First-principles data

MACE-MPA-0 (machine-learned potential) run on tetragonal Ta₂Ga₃Ag₃ (P-4m2, tetragonal) finished: volume per atom = 16.9 Å^3/atom
PBE+D3(BJ) run on monoclinic ordered WS₁.₅Se₀.₅ (Pm, monoclinic) finished: volume per atom = 18.0 Å^3/atom
PBE run on monoclinic YInGe₂O₇ (C2, monoclinic) finished: volume per atom = 13.9 Å^3/atom
r2SCAN run on orthorhombic ordered CsPbBr₁.₅Cl₁.₅ (Fmmm, orthorhombic) finished: volume per atom = 39.1 Å^3/atom
r2SCAN run on triclinic Ge₂CSi₇ (P1, triclinic) finished: volume per atom = 18.2 Å^3/atom
PBEsol run on monoclinic ordered In₀.₇₅Ga₀.₂₅N (Pm, monoclinic) finished: volume per atom = 14.4 Å^3/atom
PBE run on MnCoB2 (Pmn21) finished: volume per atom = 8.0 Å^3/atom
PBEsol run on orthorhombic TiNbGe₄ (F222, orthorhombic) finished: volume per atom = 15.7 Å^3/atom
r2SCAN run on orthorhombic Pb₃SnS₄ (Cmmm, orthorhombic) finished: volume per atom = 26.2 Å^3/atom
PBEsol run on cubic CsKNaAlH₆ (F-43m, cubic) finished: volume per atom = 14.1 Å^3/atom
r2SCAN+D3(BJ) run on tetragonal ordered SrSe₀.₅S₀.₅ (P4/mmm, tetragonal) finished: volume per atom = 28.8 Å^3/atom
PBEsol run on monoclinic ordered AlTe₀.₂₅Se₀.₂₅S₀.₅ (Pm, monoclinic) finished: volume per atom = 25.9 Å^3/atom
r2SCAN run on Ba (Im-3m) finished: volume per atom = 64.9 Å^3/atom [measured: volume 62.50 Å³/atom (5 K, diffraction)]
PBEsol run on AlB2-type ScB₂ finished: volume per atom = 9.8 Å^3/atom [measured: volume 10.08 Å³/atom (diffraction)]
PBE+D3(BJ) run on monoclinic BiSbTe₃ (P2₁/m, monoclinic) finished: volume per atom = 32.6 Å^3/atom
PET-OMat-S (machine-learned potential) run on B2 SiCo finished: volume per atom = 10.8 Å^3/atom
PBEsol run on monoclinic ordered Mg₀.₂₅Cd₀.₂₅Zn₀.₁₂₅Hg₀.₃₇₅Te (Cm, monoclinic) finished: volume per atom = 33.7 Å^3/atom
SevenNet-l3i5 (machine-learned potential) run on orthorhombic TaNb₂C₃ (Immm, orthorhombic) finished: volume per atom = 11.4 Å^3/atom
rev-vdW-DF2 run on 2H-MoTe₂ finished: volume per atom = 25.5 Å^3/atom [measured: volume 24.96 Å³/atom (diffraction)]
LDA run on CdI2-type MgBr₂ finished: volume per atom = 25.0 Å^3/atom
LDA run on chalcopyrite AgAlSe₂ finished: volume per atom = 23.5 Å^3/atom [measured: volume 23.83 Å³/atom (diffraction)]
r2SCAN run on LaBC (I4mm) finished: volume per atom = 19.0 Å^3/atom
PBEsol run on trigonal Cu₆TeS₂Se₃ (P3m1, trigonal) finished: volume per atom = 18.8 Å^3/atom
PET-OMat-S (machine-learned potential) run on tetragonal TiNbRuAl₂ (I4mm, tetragonal) finished: volume per atom = 15.7 Å^3/atom